When the (110) surface of InP (F-43m) is measured, the ionisation energy is 5.85 eV ((110) face, photoemission). HSE12s gives a (110) slab of InP (film thickness 6.2 Å) an ionization energy of 5.65 eV.
GGA-PBEsol gives Ge-site Al (next to 6 Cu and 3 Rh) in CuRhGe (P-62m) (1 of 9 replaced) (remark: doubtful: it relaxed to a cell whose proportions differ from the given one's by over 8%) a substitution energy of -0.49 eV.
MS1 predicts that the (10-10) surface of Hf6ZnSn2 (P-62m) (19.8 Å film) (remark: doubtful: it includes the strain energy of another functional's geometry) has a surface energy of 1.92 J/m².
HSE gives O-site N (site 1 of 3) in huntite-type TmAl3B4O12 (1 of 24 replaced) (remark: doubtful: it includes the strain energy of another functional's geometry) a substitution energy of 4.83 eV.
HSE gives a (11-20) slab of FrPbCO3F (P-6m2) (film thickness 8.1 Å) (remark: doubtful: the cells may differ in a second way, such as a distortion that only some of them made, so their differences needn't come from the stated change) a calculated smallest direct gap of 4.675 eV.
r2SCAN+D3(BJ) gives Nb2Mo2S3Se5 (Cm) a density of states within about 0.4 eV of the Fermi level of 0.325 states/eV per atom.
GGA-PBEsol predicts that Fe substituting for Ni in NiAgCu2Al6 (P3m1) (1 in 4) has a density of states within about 0.4 eV of the Fermi level of 0.239 states/eV per atom.
r²SCAN predicts that the (100) surface of Rb2PdN2O4Cl2 (Cmce) (7.6 Å film) has an ionization energy of 5.18 eV.
When undoped In0.75Ga0.25As (alloy, F-43m) is measured, the band gap is 0.57 eV (12 K, band-to-band photoluminescence peak). HSE predicts that a neutral Ga-on-In antisite (site 2 of 3) in In3GaAs4 (P3m1) (supercell size: 32 atoms) has a calculated widest gap near the Fermi level of 0.314 eV and a calculated gap between filled and empty levels of 0.314 eV.
HSE12 predicts that P-site Sb (site 1 of 8) in In3Al5P8 (R3m) (1 of 24 replaced) has a calculated widest gap near the Fermi level of 1.627 eV and a calculated gap between filled and empty levels of 1.627 eV.
PET-OMat-S (machine-learned potential) gives CoPt2Ni3 (P3m1) (remark: without LO-TO splitting) a highest zone-center phonon of 273 cm⁻¹.
HSE predicts that La3InSn3 (C2/m) (remark: doubtful: it includes the strain energy of another functional's geometry) has a formation energy of -0.83 eV per atom.
MS-PBEl predicts that a (100) slab of SrLaSi4 (I-4m2) (film thickness 4.4 Å) has a work function of 2.84 eV.
LDA gives VFeNiZn3 (I4/mmm) (remark: doubtful: it includes the strain energy of another functional's geometry) a formation energy of 0.00 eV per atom.
r²SCAN gives the neutral Cs vacancy in Cs2AgIrCl6 (Fm-3m) (supercell size: 30 atoms) a net spin moment of the cell of 1.002 μB and a largest spin moment on one atom of 0.289 μB.
r2SCAN+D3(BJ) predicts that the neutral Nb vacancy (site 2 of 5) in TiNb12Al3 (Pmmm) (supercell size: 32 atoms) has a density of states within about 0.4 eV of the Fermi level of 0.961 states/eV per atom.
HSEsol predicts that Cd3HgSe2Te2 (Cm) has a calculated widest gap near the Fermi level of 0.816 eV and a calculated gap between filled and empty levels of 0.816 eV.
LDA predicts that BaSrZnBi2 (Cmc2_1) (remark: doubtful: it includes the strain energy of another functional's geometry) has a formation energy of -0.76 eV per atom.
HSE gives S-site Bi in CsHS (I4/m) (1 of 8 replaced) a net spin moment of the cell of 1 μB and a largest spin moment on one atom of 0.425 μB.
OFR2 gives Cu-site Ga in Au3Cu (Pm-3m) (doped with 25% gallium) a density of states within about 0.4 eV of the Fermi level of 0.319 states/eV per atom.
r²SCAN gives Ge3Si3N8 (Cc) a formation energy of -0.71 eV per atom.
mBJ predicts that Sn-site Fe in Zn2SnSiN4 (I-4) (1 of 5 replaced) has a net spin moment of the cell of 4 μB and a largest spin moment on one atom of 3.403 μB.
mBEEF gives a neutral Po-on-Cu antisite in Ra2CuPoO6 (Fm-3m) (40-atom host supercell, chemical potentials taken from the elemental phases) (remark: doubtful: it includes the strain energy of another functional's geometry) a formation energy of -3.03 eV.
HSE03 gives a (110) slab of AgInBi (F-43m) (film thickness 12.0 Å) (remark: doubtful: it includes the strain energy of another functional's geometry) a surface energy of 0.40 J/m².